First-principles data

r2SCAN gives a (001) slab of diamond cubic silicon (space group Fd-3m) (16.3-Å-thick slab passivated with hydrogen) a γ (relative to bulk and molecular H<sub>2</sub>) of 0.521 J m⁻². PBE+D3(BJ) gives a two-dimensional (2D) nanosheet of 2H-tantalum disulfide (3-layer slab) a work function Φ of 6.0 eV. In experiments on TaS2 (P63/mmc), the work function is 5.6 eV.